crystal  space group  case  functional  remark  result  experiment
fluorite-type LuH2  -  -  DFT (PBE)  -  mean atomic volume 10.5 Å³/atom  volume 10.62 Å³/atom (diffraction)
hexagonal close-packed Re  -  -  DFT (PBE)  doubtful  average v_F 5.004 10⁵ m/s  -
LaLiSi3  I4mm  -  DFT (PBEsol)  -  E_f -0.40 eV per atom  -
zincblende BP  F-43m  ε_[111] = +1.5%, uniaxial  PBE+D3(BJ)  -  strain-induced change in total energy 3.251 meV atom⁻¹; uniaxial tensile stress (negative in compression) 6.128 GPa  -
zinc-blende ZnS  F-43m  +1% biaxial strain in the (001) plane  PBEsol+D3  -  calculated minimum direct energy gap 2.350 eV  unstrained ZnS (β, F-43m): band gap 3.54 eV (300 K)
InAuAgSb  P3m1  -  PW91  -  density of states within about 0.2 eV of the Fermi energy 0.366 states/eV per atom; average v_F 9.113 10⁵ m/s  -
alpha-Hf  -  -  DFT (PBE)  -  density of states within about 0.2 eV of the Fermi energy 0.791 states/eV per atom  -
fcc Ir  Fm-3m  -  DFT (PBEsol)  -  elastic stiffness constant C44 284.4 GPa; direction-averaged ω_p 10.74 eV; ρ_0λ averaged over transport directions 3.674 10⁻¹⁶ Ω m²; ν_VRH 0.240; polycrystalline longitudinal sound velocity 5.606 km/s; speed of sound (shear waves, polycrystal) 3.280 km/s  C44 256 GPa (fcc, 298 K), Poisson's ratio 0.26 (fcc, 298 K, annealed), longitudinal speed of sound 5.32 km/s (polycrystal), transverse speed of sound 3050 m/s, or 3.05 km/s (fcc); Ir (Fm-3m): product of resistivity and mean free path 3.8 10⁻¹⁶ Ω m² (film, 295 K, by Fuchs' model, Fuchs-Sondheimer fit of resistivity against thickness)
Nowotny–Juza LiZnP  -  -  DFT-LDA  -  E_f -0.58 eV per atom  -
TiInN2  P4/mmm  -  DFT (PBEsol)  -  density 7.125 g/cm³; mean nearest-neighbor separation 2.203 Å; average distance from Ti to its 6 nearest neighbors 2.232 Å; average distance from In to its 6 nearest neighbors 2.232 Å  -
rocksalt SrSe  Fm-3m  -3% (001) biaxial strain  optB88-vdW  -  strain-induced change in total energy 22.15 meV atom⁻¹; mean in-plane normal stress in the tension-positive convention -4.161 GPa  -
KF  Fm-3m  -  DFT (PBEsol)  -  density 2.604 g/cm³; mean nearest-neighbor separation 2.646 Å; lattice constant a 5.292 Å; mean K-site bond distance (CN = 6) 2.646 Å  density 2.49 g/cm³ (initial density of shock specimen), a = 5.34 Å (298 K, x-ray diffraction)
half-Heusler TiCoSb  F-43m  -  hybrid DFT (HSE06)  -  calculated E_g 1.50 eV  -
W2IrCu  Pmm2  -  SevenNet-l3i5 (machine-learned potential)  -  lowest ω_opt(Γ) (< 0 if imaginary) 49.98 1/cm  -
antifluorite Li2S  -  P = 1.5 GPa  DFT (PBEsol)  -  lattice constant a 5.593 Å; density 1.744 g/cm³; mean nearest-neighbor separation 2.422 Å; min. S–1NN distance 2.422 Å; distance from S to its farthest first-shell neighbor 2.422 Å; (V − V_0)/V_0 -3.280 %  Li2S (C1 (fluorite or antifluorite type), Fm-3m) at ambient pressure: a = 5.704 Å; Li2S (Fm-3m) at ambient pressure: density 1.66 g/cm³ (given as specific gravity)
K2PdBr4  P4/mmm  ε_[001] = +1%, uniaxial  DFT-LDA  -  mean atomic volume 30.4 Å³/atom  unstrained K2PdBr4 (P4/mmm): volume 33.79 Å³/atom (diffraction)